Computed values

Crystal  Symmetry  Case  Functional  Average volume per atom [Å³/atom]  experiment
hexagonal Na3Sb  -  -  HSE06  29.0  volume 29.48 Å³/atom (diffraction)
wurtzite BP  -  +0.8% [0001] uniaxial strain  r2SCAN  11.7  unstrained BP (F-43m): volume 11.68 Å³/atom (diffraction)
orthorhombic Ti3Ta2NbFe3Ru3  Cmm2, #35  -  r²SCAN+rVV10  14.4  -
triclinic Nb2TiSnS8  P-1, #2  +1.5% [001] uniaxial strain  r²SCAN+D3(BJ)  20.9  -
zinc-blende InN  -  (001)-plane biaxial strain: -0.8%  GFN1-xTB (tight binding)  17.3  unstrained InN (P63mc): volume 15.39 Å³/atom (diffraction)
ZrAuCl6  P-1  -2% biaxial strain in the (010) plane  vdW-DF3-opt2  24.3  -
B-type Sc2O3  C2/m  -0.75% uniaxial strain along [001]  r²SCAN+rVV10  11.0  unstrained Sc2O3 (Ia-3): volume 11.92 Å³/atom (diffraction)
hexagonal ScMoC2  P63/mmc, #194  -  r²SCAN+SOC  11.1  -
Mg3Cd2HgTe6  P3m1  -  LDA  33.4  -
tetragonal ordered AlAs0.8Sb0.2  I-4, #82  -  r2SCAN  24.1  -
rhombohedral ordered Zn0.5Hg0.5TiO3  R3, #146  -1.2% [0001] uniaxial strain  LDA  10.7  -
cubic ordered Hf0.25Ti0.75P  Pm-3m, #221  -  PET-OMAD-S (machine-learned potential)  15.7  -
KRbAuBr3I  Pm  -  SevenNet-l3i5 (machine-learned potential)  41.5  -
tetragonal W3Fe5  P4/mmm, #123  -  r2SCAN  13.1  -
tetragonal Cd4PbS5  I4/mmm, #139  -  HSE06  21.6  -
H5NCl2  Imm2  at 8 GPa  LDA  10.1  -